Calculated properties

B5PAs2Sb2 (space group Imm2); optPBE-vdW; enthalpy of formation: 0.1 eV/atom
NaBiTi2O6 (space group R3), on the lattice of NaBiHf2O6; PBEsol; calculated electronic band gap: 2.7 eV; vs experimental value: unstrained Bi0.5Na0.5TiO3 (rhombohedral perovskite, R3c): band gap = 3.07 eV (powder, UV-vis absorption)
ordered Cd$_{0.25}$Hg$_{0.75}$Te (space group No. 38); r2SCAN; a-axis length: 4.651 angstrom; b-axis lattice constant: 9.294 angstrom; c-axis length: 13.12 angstrom; ρ$_{calc}$: 7.169 g/cc; average nearest-neighbor distance ⟨d$_{NN}$⟩: 2.843 angstrom
Na$_{2}$H$_{6}$PtO$_{6}$ (space group No. 147); rVV10; atomic volume: 9 Å³/atom; vs experimental value: volume = 9.33 Å³/atom (diffraction)
BiSb3S4Te2 (space group Cm), +1% uniaxial strain along [010]; r2SCAN+D3(BJ); first-shell Bi bond distance (max.): 2.881 angstrom; mean strain normal to the load axis: -0.371 %
yttrium gold silicide YAuSi (space group No. 186); r2SCAN; a-axis length: 4.254 angstrom; c-axis length: 7.909 angstrom; ρ$_{calc}$: 8.413 g/cc; average nearest-neighbor distance ⟨d$_{NN}$⟩: 2.677 angstrom; vs experimental value: a = 4.288 Å (single crystal, single-crystal diffractometry)
AlBN2 (space group R3m), +0.75% shear strain between [1-100] and [0001]; GW (G0W0 from PBEsol); calculated E$_{g}$^dir: 5.153 eV
cobalt aluminum silicide Co$_{2}$AlSi$_{2}$ (space group No. 164), (10-10)-plane biaxial strain: +1.5%; HSE06; lowest q = 0 optical phonon frequency ν$_{opt}$ (minus sign if imaginary): 219.3 cm-1
Ca4AuCu (space group I422); r2SCAN; enthalpy of formation: -0.3 eV/atom
Zr-Hf-Ru compound ZrHfRu (space group No. 107); PBEsol; Debye temperature from elastic constants: 317.1 K
B1 CdS, +4.5% axial strain along [001] at fixed cross-section; DD-RSH-CAM; calculated E$_{g}$^dir: 2.412 eV; vs experimental value: unstrained CdS (P63mc): band gap = 2.4 eV (bulk)
Cs2RbIrCl6 (space group Fm-3m); vdW-DF3-opt2 (remark: without LO-TO splitting); top zone-centre optical mode: 342 cm-1